Computed values

Task: estimate the PBEsol result for CaLa2O6Sn (P21/c, no. 14).
Answer: ΔE_f -2.97 eV per atom

Q: What does PBE give for cubic BiLi3 (+1.2% biaxial strain in the (001) plane)?
A: The V/N is 19.7 Å3/atom.

Task: estimate the HSE06@PBE result for GeHf2O8Si (I-4, no. 82).
Answer: calculated lowest direct band-gap energy E_dir 6.541 eV

Task: estimate the r2SCAN result for Cd4SSeTe2 (Pm, no. 6).
Answer: calculated band-gap energy 0.61 eV

Task: estimate the LAK result for Ni2O5Sr2 (P4/mmm, no. 123).
Answer: net magnetization 0.37 Bohr magnetons per atom

Task: estimate the PBEsol result for O2Rh (P42/mnm, no. 136) (+0.75% uniaxial strain along [110]).
Answer: average transverse strain -0.129 %

Q: What does PBEsol give for Rh2O3(II)-type In2O3 (-2.4% uniaxial strain along [001])?
A: The longest center-to-vertex distance in the In coordination polyhedron is 2.318 Å and the average transverse strain is 0.790 %.

Task: estimate the MACE-MPA-0 (machine-learned potential) result for CHg2Na2Te (P-6m2, no. 187).
Answer: ΔE_f 0.54 eV per atom

Q: What does PET-MAD-S 1.6+D3(BJ) (machine-learned potential) give for h-NSc?
A: The G_H is 67.20 GPa, the aggregate Young's modulus Y (VRH) is 176.9 GPa and the ν (Hill average) is 0.316.

Task: estimate the MACE-MPA-0 (machine-learned potential) result for K2PbSiTe4 (C2/m, no. 12) (-1.5% biaxial strain in the (001) plane).
Answer: V/N 33.4 Å3/atom

Q: What does CHGNet 0.3.0 (machine-learned potential) give for WAl (Cmmm)?
A: The V/N is 15.7 Å3/atom.

Task: estimate the PBE+rVV10L result for hcp Ag (P63/mmc).
Answer: V/N 17.5 Å3/atom
Measurements on Ag (P63/mmc) find a volume of 17.81 Å³/atom (diffraction).

Task: estimate the PBEsol result for zinc-blende CdSe (F-43m) (+0.75% biaxial strain in the (111) plane) (remark: without LO-TO splitting).
Answer: highest phonon wavenumber at q = 0 (without LO–TO splitting) 166 cm-1
Experiment gives unstrained CdSe (zincblende, F-43m) a zone-centre TO phonon of 169 cm⁻¹ (300 K).

Task: estimate the PET-OMAD-S+D3(BJ) (machine-learned potential) result for ClPZr (P3m1, no. 156) (-1.2% biaxial strain in the (0001) plane).
Answer: strain energy 2.550 meV atom⁻¹ and ⟨σ_∥⟩ (tension positive) -1.606 GPa

Q: What does rev-vdW-DF2 give for MoTe4W (P-6m2, no. 187) (+1.6% biaxial strain in the (0001) plane, other dimensions held)?
A: The calculated band-gap energy is 0.64 eV.

Task: estimate the SevenNet-l3i5 (machine-learned potential) result for C6Si5Sn (P3m1, no. 156) (-1.5% uniaxial strain along [11-20]).
Answer: V/N 11.3 Å3/atom

Task: estimate the PBE result for MoNbO8TiV (Cm, no. 8) (remark: doubtful: it includes the strain energy of another functional's geometry).
Answer: ΔE_f -2.44 eV per atom

Q: What does PBE give for CoGePdSi (Pmm2, no. 25)?
A: The V/N is 13.7 Å3/atom.

Task: estimate the PET-OMat-S (machine-learned potential) result for MgMnS2 (Cm, no. 8) (remark: not the ground state).
Answer: ΔE_f -0.86 eV per atom

Q: What does PBE give for ZrTi (Pm-3m) (remark: without LO-TO splitting)?
A: The highest phonon wavenumber at q = 0 (without LO–TO splitting) is 194 cm-1.

Task: estimate the HSE06@PBE result for Sr2AlTaO6 (P4/mmm) (+1.5% biaxial strain in the (001) plane).
Answer: calculated band-gap energy 2.95 eV

Q: What does LDA give for C3ScZr2 (I4/mmm, no. 139) (+3% biaxial strain in the (110) plane)?
A: The near-Fermi-level density of states (DOS, window half-width ≈ 0.2 eV) is 0.337 states/eV per atom, the strain energy is 31.11 meV atom⁻¹ and the ⟨σ_∥⟩ (tension positive) is 13.01 GPa.

Q: What does PBEsol give for BiK3O3 (P213, no. 198) (-2.25% biaxial strain in the (111) plane, other dimensions held)?
A: The average nearest-neighbor distance is 2.315 Å, the d_min(O–first shell) is 2.062 Å and the longest center-to-vertex distance in the O coordination polyhedron is 2.066 Å.

Q: What does PBEsol give for C4Mo3Ti (C2/m, no. 12) (-1% biaxial strain in the (001) plane)?
A: The V/N is 9.9 Å3/atom.

Task: estimate the r2SCAN result for B1 CrN (remark: not the ground state; doubtful: it includes the strain energy of another functional's geometry).
Answer: ΔE_f -0.71 eV per atom
Measurements on it find a formation enthalpy of -124 kJ/mol (cubic).

Task: estimate the PBEsol result for AlNbRu2 (Fm-3m, no. 225).
Answer: near-Fermi-level density of states (DOS, window half-width ≈ 0.2 eV) 0.075 states/eV per atom

Q: What does LAK give for Br3Cd2Cl3Cs2 (R-3m, no. 166)?
A: The calculated lowest direct band-gap energy E_dir is 1.969 eV.

Q: What does HSE06 give for AuNaO (Cmme, no. 67) (on the lattice of InAuO)?
A: The calculated lowest direct band-gap energy E_dir is 2.895 eV.

Task: estimate the revTPSS result for Si4TaTi2Zr (Pmm2, no. 25) (at 12 GPa).
Answer: calculated band-gap energy 0.00 eV

Task: estimate the MACE-MPA-0 (machine-learned potential) result for Mn3Co3In2N2 (Pmmm).
Answer: V/N 11.9 Å3/atom

Task: estimate the PBEsol result for BaHf2O6Sr (Fm-3m, no. 225).
Answer: min. optical phonon freq. at Γ (imag. as negative) -127.5 cm-1

Task: estimate the r2SCAN result for AlInN2 (Pmc21, no. 26) (+2.4% biaxial strain in the (001) plane).
Answer: calculated lowest direct band-gap energy E_dir 1.753 eV
In experiments on Al0.5In0.5N (alloy, wurtzite, P63mc), the optical gap is 2.56 eV (film, sputtered on sapphire, degenerate n-type 10^20-10^21 cm-3, Burstein-Moss shifted).